Calculated properties

Ti2CO (R-3m), neutral N interstitial, 28-atom cell, from the pure elements by DFT (PBEsol) -> formation energy 1.5 eV
BiS2 (C2/m, monoclinic) by DFT (r2SCAN) -> average volume per atom 25 Å^3/atom
Sc2InN3, slab cut parallel to the (001) plane, ~10 Å thick ({110} of the parent cubic lattice), outermost Sc replaced by Y by hybrid DFT (HSE06) -> electron affinity (EA) 1.9 eV
HfTa2C3(10-10) (P-3m1, trigonal), slab thickness = 5.5 Å by DFT (PBEsol) -> specific surface energy 4.1 J m-2
Co2AlFe (P4/mmm, tetragonal) by DFT (LDA) -> largest single-site spin moment (m_max) 2.526 μ_B, formation energy referenced to the Pm-3m phases of CoFe and CoAl 13.04 meV/atom; vs experiment: CoFe0.5Al0.5 (Pm-3m): ordered moment 2.68 μB (film, 10 nm, for Fe, 300 K, XMCD sum rules)
In3GaSe3S (P3m1, trigonal), point defect Se_{S}[0], 32 atoms/cell by PBE0@PBE -> calculated largest spacing between adjacent energy levels near the Fermi level 1.853 eV, calculated energy gap between occupied and unoccupied states 1.853 eV
Mn2RuGe(100) (Ama2, orthorhombic), slab thickness = 4.1 Å by PET-OMat-S (machine-learned potential) -> specific surface energy 1.7 J m-2
Co2C(001) (Pnnm, orthorhombic), slab thickness = 4.2 Å by DFT (PBE) -> workfunction 5.1 eV
CdCl2 (R-3m, rhombohedral), two-dimensional crystal, 3-layer-thick film by r²SCAN+D3(BJ) -> electron effective mass m* 0.40 m_e
alpha-Fe by DFT (r2SCAN) -> magnetic moment 2.6 μ_B/atom; vs experiment: saturation moment per atom 2.221 μB
AlAs, slab cut parallel to the (110) plane, ~12 Å thick, outermost As replaced by Sb by DFT (LDA) -> VBM depth below vacuum 4.8 eV
ZnS (R3m, rhombohedral) by DFT (PBE) -> average volume per atom 20 Å^3/atom; vs experiment: ZnS (4-layer polytype, P63mc): volume 19.81 Å³/atom (diffraction)
Sc2InGaO6 (R3) by SevenNet-l3i5 (machine-learned potential) -> enthalpy of formation -2.6 eV atom⁻¹
HfTiVN3 (Imm2) by PET-OMat-S (machine-learned potential) -> enthalpy of formation -1.5 eV atom⁻¹
Hf2ZrTiO8 (P-42m, tetragonal), point defect Vac_{Hf}[0], 24-atom cell, chemical potentials of the pure elements by SevenNet-l3i5 (machine-learned potential) -> formation energy 16.2 eV
NbVCO (R3m), P substituting for C, 14.3% P by DFT (r2SCAN) -> density of states N(E) averaged over approximately E_F ± 0.4 eV 0.478 states/eV per atom
Na3AsS4 (I-43m, cubic), point defect Ge_{As}, 1 in every 4 substituted by PW91 (remark: doubtful: it includes the strain energy of another functional's geometry) -> energy of substitution 0.1 eV
AlPN2, Ge substituting for Al in a sheet, 12.5% Ge by DFT (PBE) (remark: doubtful) -> net magnetic moment of the simulation cell (spin only) 0.110 μ_B, largest single-site spin moment (m_max) 0.006 μ_B
rock-salt TiC (Fm-3m, cubic), point defect Bi_{Ti}, 1 in every 16 substituted by DFT (r2SCAN) (remark: doubtful: it includes the strain energy of another functional's geometry) -> energy of substitution 9.5 eV
vysotskite (PdS), point defect Vac_{Pd}[0] (site 1 of 3), 32 atoms/cell by WC -> calculated energy gap between occupied and unoccupied states 0.000 eV
Mn4S5O3 (Pm) by DFT (PBEsol) (remark: not the ground state) -> average volume per atom 14 Å^3/atom
Hf3TaNb2N6 (P3m1), neutral Nb vacancy (site 2 of 2), 48-atom cell, from the pure elements by DFT (LDA) -> formation energy 2.4 eV
CaAg2P2 (I4/mmm, tetragonal) by SevenNet-l3i5 (machine-learned potential) -> enthalpy of formation -0.4 eV atom⁻¹
Nb(111), slab thickness = 4.8 Å by DFT (PBE) -> workfunction 3.7 eV; vs experiment: work function 4.36 eV (bcc, single crystal, (111) face)